crystal, space group, case, method, remark, calculated band gap [eV], expt.
Hg2ZnS3(0 1 0) surface, Cmc2_1, 3.5 Å film, DFT (PBEsol), -, 1.39, -
TlSe-type InGaTe2, -, -, r2SCAN meta-GGA, doubtful: the gap is so narrow that the bands may be crossed or inverted, 0.06, -
LaFeF6(0 0 1) surface, Fm-3m, 4.3 Å film, HSE06 hybrid DFT, -, 4.24, -
RhCo3Ni2, P3m1, -, HSE06 hybrid DFT, -, 0.00, -
Ti4Co5Cu, P4/mmm, -, HSE06 hybrid DFT, -, 0.00, -
Ti6InGaSe, F-43m, -, DFT (PBEsol), -, 0.18, -
strontium selenite (SrSeO3), P2_1/m, "(0 0 1) slab, 12.5 Å film", HSE06 hybrid DFT, -, 5.17, -
YNi4Sb2(1 0 0) surface, P4_2/mnm, 7.4 Å film, r2SCAN+rVV10, -, 0.00, -
Gd2O3, -, "(11-20) film, about 7 Å thick, with Ga for the outermost Gd", HISS, -, 3.91, -
Ga5P3As2(0 1 0) surface, Imm2, 9.8 Å film, TASK, -, 1.76, "bulk GaAs0.4P0.6 (alloy, F-43m): band gap 2.1 eV (300 K)"
Ba2LaRu6Sb6, Fmmm, -, TM, -, 0.00, -
CoPtNi3Al3(1 1 0) surface, P4mm, 10.0 Å film, HSE06 hybrid DFT, -, 0.00, -
ZrNH(1 1 0) surface, F-43m, 3.5 Å film, HISS, -, 3.73, -
Pb2CdSTe2, P-3m1, -, HISS+SOC, -, 0.61, -
RhPtNi2, P4mm, -, PBEsol+DMFT, -, 0.00, -
Zr4TeSSe6, Pm, -, HSE06+D3(BJ), -, 0.39, -
Fr2SnI4, -, "(100)-oriented slab, about 12 Å thick (on the ordered crystal's own axes)", HSE06 hybrid DFT, -, 1.87, -
SrCaAuAl, Amm2, "(110) surface, 10.9 Å film", DFT-LDA, -, 0.00, -
ScSbS3, P2_1/m, "ultrathin sheet, 1 layer", rev-vdW-DF2, -, 0.91, -
Co5Pd3, R3m, "(11-20) surface, 6.5 Å film", r2SCAN meta-GGA, -, 0.00, -
Ca4LaSe5, -, "(001)-oriented slab, about 15 Å thick ({100} on the underlying cubic axes), with Sr for the outermost Ca", HSE06 hybrid DFT, -, 0.00, -
ScNi2Ga, Fm-3m, "(110) surface, 6.3 Å film", r2SCAN+rVV10, -, 0.00, -
ScZn2Ga2(1 0 0) surface, I4/mmm, 7.8 Å film, HISS, -, 0.00, -
Pt5P2, C2/c, "(001) surface, 3.7 Å film", r2SCAN+SOC, -, 0.00, -
VSn2Se6, R-3, "ultrathin sheet, 2 layers", DFT-LDA, not the ground state; doubtful, 0.00, -
TbH2O2Cl, P21/m, -, r2SCAN meta-GGA, not the ground state, 0.41, -
CaHgO2(11-20) surface, R-3m, 7.1 Å film, HSE12, -, 4.43, -
GaAl3PSb3, R3m, -, DFT (PBEsol), -, 0.00, -
Ge2PtSe2Te2, C2/m, -, DFT-LDA, doubtful: it relaxed to a cell whose proportions differ from the given one's by over 8%, 0.00, -
Tl2PdHgCl6(0 1 0) surface, C2/m, 10.2 Å film, HSE12s, -, 3.18, -
NbNiAl2, I-4m2, "(100) surface, 3.8 Å film", HSE06 hybrid DFT, -, 0.00, -
YNb2B6(10-10) surface, P6/mmm, 4.7 Å film, HISS, -, 0.00, -